DFT results

DFT-PBEsol gives Cd6SSe2Te3 (space group P3m1) an atomic volume of 30.5 Å³/atom.

DFT-PBEsol predicts that NdOCl (space group Cmme) has an atomic volume of 17.6 Å³/atom. When NdOCl (P4/nmm) is measured, the volume is 18.25 Å³/atom (diffraction).